Computed values

With PET-MAD-S 1.6 (machine-learned potential), we obtain for AlZn3 (No. 65) a mean atomic volume of 14.8 Å^3/atom.
With r2SCAN+D4, we obtain for In2Br5Cl (No. 1) a mean atomic volume of 31.0 Å^3/atom.
Calculations on B4N2PAs (R3m) (-1% uniaxial strain along [0001]) with PBEsol yield a mean atomic volume of 9.1 Å^3/atom.
Calculations on Hf3MgN (No. 221) with PBEsol yield a mean atomic volume of 17.3 Å^3/atom.
Calculations on Zn4TeSe3 (No. 8) with r2SCAN (remark: doubtful: this method may have relaxed the cell to another structure than the given one) yield a mean atomic volume of 27.5 Å^3/atom.
Calculations on Ti2WMoS2Se6 (Pmm2) (+2% biaxial strain in the (010) plane) with HSE06+D3(BJ) yield a mean atomic volume of 19.6 Å^3/atom.
With PET-OMat-S (machine-learned potential), we obtain for Zn2CdMg2Se5 (No. 160) a mean atomic volume of 26.2 Å^3/atom.
Calculations on TaW4Ru (Cmm2) with r2SCAN yield a mean atomic volume of 15.8 Å^3/atom.
Calculations on vanadium(IV) sulfide (No. 166) with optB86b-vdW yield a mean atomic volume of 17.1 Å^3/atom.
Calculations on ZnMg5S2Te4 (No. 156) (+1.2% (0001) biaxial strain) with AM05 yield a mean atomic volume of 30.0 Å^3/atom.
With LDA, we obtain for Ba2AuAs (Fm-3m) a mean atomic volume of 29.3 Å^3/atom.
Calculations on Ta4C (No. 141) with r2SCAN yield a mean atomic volume of 15.6 Å^3/atom.
With r2SCAN, we obtain for PbMg4TeS2Se2 (Cm) a mean atomic volume of 22.7 Å^3/atom.
With HSE06, we obtain for Ag2SrO2 (No. 164) a mean atomic volume of 16.0 Å^3/atom.
With r2SCAN+D4, we obtain for chalcopyrite lithium gallium diselenide a mean atomic volume of 23.0 Å^3/atom. In the lab, LiGaSe2 (Pna21) shows a volume of 22.98 Å³/atom (diffraction).
Calculations on CdPt3 (No. 221) with GAM yield a mean atomic volume of 16.9 Å^3/atom.
With vdW-DF2, we obtain for RhCo2Al4 (R-3m) a mean atomic volume of 14.6 Å^3/atom.
Calculations on CuSnBi (F-43m) (at 3 GPa) with HSE12 yield a mean atomic volume of 23.3 Å^3/atom.
Calculations on WO3 (Pbcm) (+0.75% uniaxial strain along [100]) with PET-OMat-S (machine-learned potential) (remark: doubtful) yield a mean atomic volume of 14.4 Å^3/atom. Experimentally, unstrained WO3 (P21/c) has a volume of 13.24 Å³/atom (diffraction).
Calculations on Ni6In5Sn (R32) with r2SCAN+rVV10 yield a mean atomic volume of 17.0 Å^3/atom.
With rVV10, we obtain for BiSbS3 (No. 31) a mean atomic volume of 25.8 Å^3/atom.
With MACE-MPA-0+D3(BJ) (machine-learned potential), we obtain for NaAg3HfS4 (P-43m) a mean atomic volume of 24.5 Å^3/atom.
With PBEsol, we obtain for MgNb2Rh3 (P4/mmm) a mean atomic volume of 15.2 Å^3/atom.
Calculations on LaFeF6 (Fm-3m) with CAM-B3LYP yield a mean atomic volume of 19.5 Å^3/atom.
With PBEsol, we obtain for Au3Sr2Ge (No. 166) (-0.75% (0001) biaxial strain) a mean atomic volume of 21.8 Å^3/atom.
With GAM, we obtain for Y2SbTe (No. 12) a mean atomic volume of 30.5 Å^3/atom.
Calculations on stannite CZGeSe (No. 121) with CAM-B3LYP yield a mean atomic volume of 22.3 Å^3/atom. When it is measured, the volume is 21.73 Å³/atom (diffraction).
With PBEsol, we obtain for Zr3Sc2N4 (No. 164) a mean atomic volume of 12.8 Å^3/atom.
Calculations on BiAgSF2 (No. 63) with PET-MAD-S 1.6 (machine-learned potential) yield a mean atomic volume of 19.5 Å^3/atom.
With PBEsol, we obtain for GeSi3O8 (P2/m) a mean atomic volume of 8.2 Å^3/atom.
With r2SCAN+D3(BJ), we obtain for Lu2BrClI4 (No. 6) a mean atomic volume of 35.8 Å^3/atom.
Calculations on InSiTe3 (No. 162) (+0.8% (0001) biaxial strain) with LDA yield a mean atomic volume of 29.7 Å^3/atom.